Computed values

Q: What does PBE+U give for LiYCr2O6 (Pmn21)?
A: The net magnetic moment μ is 0.40 Bohr magnetons per atom.

Task: estimate the HSE06 hybrid DFT result for molybdenum phosphide (No. 187) (-2% biaxial strain in the (11-20) plane).
Answer: mean atomic volume 13.7 Å3/atom
Experiment gives unstrained MoP (P-6m2) a volume of 14.35 Å³/atom (diffraction).

Q: What does r²SCAN+D3(BJ) give for C8H4Cl2N2 (No. 15) (at 8 GPa) (remark: without LO-TO splitting)?
A: The maximum zone-center phonon frequency (no LO-TO splitting) is 3258 1/cm.

Q: What does rVV10 give for C4H12I4N2 (No. 2)?
A: The computed band gap is 1.50 eV.

Task: estimate the r2SCAN meta-GGA result for Rh5Fe (No. 123) (at 5 GPa) (remark: not the ground state).
Answer: net magnetic moment μ 0.53 Bohr magnetons per atom

Task: estimate the r2SCAN meta-GGA result for HfPd5Al4 (No. 123).
Answer: mean atomic volume 14.9 Å3/atom

Task: estimate the r2SCAN meta-GGA result for TiTaMoCo (No. 44).
Answer: bulk modulus B0 185 GPa

Task: estimate the DFT (PBEsol) result for Ca2TeSe2 (I4/mmm) (on the lattice of Ba2TeSe2).
Answer: photon energy at which the absorption coefficient reaches 10 μm⁻¹ 2.170 eV, R at 589 nm 34.58 %, real refractive index (589 nm) 3.816, optical constant k at λ = 589 nm 0.371, real refractive index (193 nm) 1.145 and optical constant k at λ = 193 nm 1.684

Task: estimate the HSE06 hybrid DFT result for PbHg3SSe3 (P3m1) (-1.5% biaxial strain in the (0001) plane).
Answer: strain perpendicular to the (0001) plane 1.319 %

Task: estimate the SCAN+rVV10 result for Cr2B3 (No. 63).
Answer: computed band gap 0.00 eV

Task: estimate the r2SCAN meta-GGA result for Pd8Zn2Bi (No. 12).
Answer: crystallographic density Dx 11.56 g/cm^3, ⟨dNN⟩ 2.619 Å, unit-cell edge length a 13.98 Å, unit cell dimension b 4.085 Å, lattice parameter c 6.267 Å and β angle of the conventional unit cell 107.0 deg

Q: What does r2SCAN meta-GGA give for MgTi2N (No. 12)?
A: The mean atomic volume is 14.6 Å3/atom.

Task: estimate the DFT (PBEsol) result for Fe2Al3Ga (Fd-3m).
Answer: formation energy from the elements -0.28 eV atom⁻¹

Task: estimate the DFT (PBEsol) result for isoferroplatinum (FePt3) (at 7.5 GPa) (remark: not the ground state).
Answer: mean atomic volume 14.0 Å3/atom
In the lab, FePt3 (Pm-3m) at ambient pressure shows a volume of 14.42 Å³/atom (diffraction).

Task: estimate the r2SCAN meta-GGA result for PbHfSe3 (No. 38).
Answer: computed band gap 0.43 eV

Task: estimate the rev-vdW-DF2 result for MgSn5O6 (No. 99) (at 3 GPa) (remark: doubtful: the gap is so narrow that the bands may be inverted).
Answer: conduction-band effective mass 0.30 mₑ